DFT (PBEsol) run on cubic TiZrCaBaO6 in F-43m, no. 216 finished: average electron effective mass = 0.58 m0
revPBE run on cubic TaAlPb2O6 in Fm-3m, no. 225 finished: volume per atom = 13 Å³/atom
DFT (PBEsol) run on ZnNi3O4 in R-3m, Li substituting for Ni, 1 in 12 finished: lattice parameter along the a axis = 5.871 Å, lattice constant c = 7.172 Å, avg. dopant–NN distance (6 neighbors) = 2.151 Å, relative change in volume per atom = -0.594 %
TPSS run on akimotoite (MgSiO3), (0001)-oriented surface, 13.7 Å thick film (remark: doubtful: it includes the strain energy of another functional's geometry) finished: specific surface energy = 1.0 J m⁻²
DFT-LDA run on L12 PtFe3 in Pm-3m, no. 221 finished: density of states within about 0.2 eV of the Fermi energy = 1.428 states/eV per atom, near-EF spin polarization = -6.85 %, maximum local spin moment = 2.329 Bohr magnetons [lab value: ordered moment 2.7 μB (for Fe)]
DFT (PBE) run on monoclinic Zr3LaSi4 in Pm, no. 6, biaxially strained by -0.75% in the ordered crystal's own (001) plane finished: density of states within about 0.4 eV of the Fermi energy = 0.469 states/eV per atom
HSE06@PBE run on β-Si3N4 in P63/m, (0001) surface, 4.4 Å film finished: electron affinity (EA) = 4.2 eV [lab value: Si3N4 (amorphous): electron affinity 2 eV]
DFT (PBEsol) run on tetragonal Fe2CdO4 in I4_1/amd, no. 141, Pt incorporated on the Fe sublattice, site fraction 1/8 finished: lattice parameter along the a axis = 6.094 Å, relative change in volume per atom = 1.780 %
DFT (PBEsol) run on Cu3Se2 in P-421m, (100) surface, 9.4 Å film finished: density of states within about 0.2 eV of the Fermi energy = 0.674 states/eV per atom
DFT (PBE) run on orthorhombic Pt2MoSi3 in Pmc2_1, no. 26, Al incorporated on the Si sublattice (next to 2 Mo, 4 Pt and 2 Si), site fraction 1/12 (remark: doubtful: it includes the strain energy of another functional's geometry) finished: substitutional energy = -0.2 eV
MACE-MPA-0 (machine-learned potential) run on tetragonal CaN2 in I4/mmm, no. 139, (100)-oriented surface, 8.9 Å thick film finished: specific surface energy = 0.4 J m⁻²
DFT (PBEsol) run on Si9C in R3m, B substituting for C, 1 in 4 finished: density of states within about 0.4 eV of the Fermi energy = 0.095 states/eV per atom